Computed values

[DD-r²SCANH] cubic AlN (F-43m), pressurized to 1.5 GPa: calculated lowest direct bandgap = 6.551 eV [experimental value: AlN (F-43m): smallest direct gap 5.93 eV (film, spectroscopic ellipsometry)]
[PET-OMAD-S (machine-learned potential)] AgIrSi2Zn4 (P-6m2): formation energy per atom = -0.1 eV per atom